The (11-20) surface of BaMgAsH in P3m1 (6.8 Å film) was studied in r²SCAN, where its electron affinity (EA) equals 2.2 eV. Within r²SCAN, the Au2Ag3(100) surface in Fdd2, No. 43 (d_slab = 9.7 Å) (remark: doubtful: the cells may differ in a second way, such as a distortion that only some of them made, so their differences needn't come from the stated change) is found to have a surface energy of 0.8 J m-2. GeS in R3m, No. 160 was studied in PET-OMAD-S (machine-learned potential), where its mean atomic volume equals 19 Å^3/atom. Experiment gives GeS (Pnma) a volume of 20.54 Å³/atom (diffraction). Within r²SCAN, ordered Mg0.5Cd0.5S in R3m, No. 160 is found to have a unit cell dimension a of 4.081 Å and a unit-cell parameter c of 40.00 Å. Ag4Zn5Al in P4/mmm, No. 123 was studied in GGA-PBEsol, where its bulk modulus B0 equals 106 GPa. MgYAu2 in P6_3/mmc, No. 194 was studied in r²SCAN-L, where its N(E) within ~0.2 eV of EF equals 0.636 states/eV per atom. Within SevenNet-0 (machine-learned potential), Tl3CdBi in P2_1/m, No. 11 (remark: doubtful: it relaxed to a cell whose proportions differ from the given one's by over 8%) is found to have a mean atomic volume of 31 Å^3/atom. Within HSE, a thin (110)-oriented layer of MoMnAs (thickness t ≈ 8 Å (ordered-cell indices), Ti substitution at the outermost Mn sites) is found to have a calculated band gap Eg of 0.0 eV. Within SG4, Ge substituting for P (site 3 of 4) in In5AlP4As2 in Pm (1 in 16) (remark: doubtful: it includes the strain energy of another functional's geometry) is found to have a substitution energy of 1.4 eV. HfZr4BN4 in Cm, No. 8 was studied in PET-MAD-S 1.6 (machine-learned potential), where its isotropic shear modulus μ (Hill approximation) equals 152.1 GPa, its isotropic Young's modulus in the Voigt–Reuss–Hill (VRH) scheme equals 370.9 GPa, its highest phonon frequency at q = 0 for the cell used in the calculation equals 622.5 cm⁻¹, its ΔE_mix vs. I4/m Hf5BN4 and I4/m Zr5BN4 equals -5.568 meV atom⁻¹, its Poisson's ratio (Hill) equals 0.219 and its longitudinal sound velocity vl (polycrystalline) equals 7.237 km s⁻¹. TaCo6Al in P-6m2 was studied in r²SCAN, where its N(E) within ~0.4 eV of EF equals 0.962 states/eV per atom, its spin polarization near the Fermi level equals -66.89 % and its largest local magnetic moment (spin contribution) equals 1.363 Bohr magnetons. Within r²SCAN, Te substituting for Se in Sc5Se4S in I4/m (1 in 12) is found to have a substitution energy of 1.3 eV.